First-principles data

Q: What does DFT (PBEsol) give for SnSi2Ge3 (space group P3m1) (external pressure of 3 GPa)?
A: The density of states within about 0.2 eV of the Fermi energy is 0.076 states/eV per atom.

Task: estimate the SevenNet-l3i5 (machine-learned potential) result for AuAg2NiIn (space group R3m).
Answer: E_form 0.08 eV atom⁻¹

Task: estimate the DFT (PBEsol) result for TiPtSi (space group F-43m) (constrained to the HfPtSi lattice).
Answer: mean NN distance 2.614 Å and mean distance between the titanium site and the 4 closest atoms 2.614 Å

Task: estimate the PBEsol+U result for La2TiCoO6 (space group Fm-3m).
Answer: density of states within about 0.2 eV of the Fermi energy 0.462 states/eV per atom, spin polarization around the Fermi energy -100 % and maximum site-projected spin moment 2.678 μ_B
Experimentally, La2TiCoO6 (P21/c) has an ordered moment of 2.88 μB (for Co, 1.5 K, neutron powder diffraction).

Task: estimate the GFN1-xTB (tight binding) result for ordered WS1.5Se0.5 (space group P3m1).
Answer: c33 83.98 GPa, c44 14.01 GPa and ν_VRH 0.241

Q: What does PET-MAD-S 1.6 (machine-learned potential) give for Sc2PBr (space group P4/mmm) (external pressure of 8 GPa) (remark: without LO-TO splitting)?
A: The ω_max(Γ) is 246 1/cm.

Task: estimate the SevenNet-0 (machine-learned potential) result for Mg3Bi2 (space group Pn-3m).
Answer: E_form -0.11 eV atom⁻¹
As measured, Mg3Bi2 (P-3m1) has a formation enthalpy of -0.317 eV/atom.

Q: What does PBE+D2 give for MnNi2Sb (space group P42/mmc) (remark: not the ground state)?
A: The total magnetic moment per atom is 1.04 μB per atom.
As measured, MnNi2Sb (Fm-3m) has a saturation moment per atom of 0.8175 μB (low-temperature magnetization).

Task: estimate the DFT (PBE) result for ordered Zr0.75Ti0.25N (space group P4/mmm) ((001) plane strained biaxially by +1.5%, remaining dimensions unchanged).
Answer: mean NN distance 2.215 Å, minimum first-shell distance around N 2.182 Å and largest N–ligand distance in the first coordination shell 2.335 Å

Q: What does PET-OMat-S (machine-learned potential) give for Fe3Au3O8 (space group R32)?
A: The bulk modulus is 141 GPa.

Task: estimate the DFT (PBEsol) result for L12 Fe3Pt (space group Pm-3m).
Answer: total magnetic moment per atom 1.98 μB per atom
Experiment gives Fe0.75Pt0.25 (alloy, Fm-3m) a saturation moment per atom of 2.2 μB (magnetization).

Q: What does HSE06 hybrid DFT give for cubic GeTe (space group Fm-3m) (remark: doubtful: the step to a band edge, which was taken from another method's bands, may not hold here)?
A: The calculated direct gap E_g,dir is 0.526 eV.

Q: What does DFT (PBEsol) give for Ca2ZnN2 (space group I4/mmm)?
A: The hole eff. mass (directional harmonic avg.) is 0.764 m_0.

Q: What does PET-OMAD-S (machine-learned potential) give for BST 50/50 (space group R3m) (biaxially strained by -1% in the (0001) plane)?
A: The total energy per atom referenced to zero strain is 2.720 meV/atom and the avg. in-plane stress (+ = tension) is -3.560 GPa.

Q: What does r2SCAN meta-GGA give for platinum digermanide (space group Pnnm) (biaxially strained by +1% in the (001) plane)?
A: The largest Ge–ligand distance in the first coordination shell is 2.558 Å and the ε_⊥ (normal to the (001) plane) is -1.418 %.

Q: What does HSE06@PBE give for BaAl2HfO6 (space group P4/mmm)?
A: The calculated direct gap E_g,dir is 4.383 eV.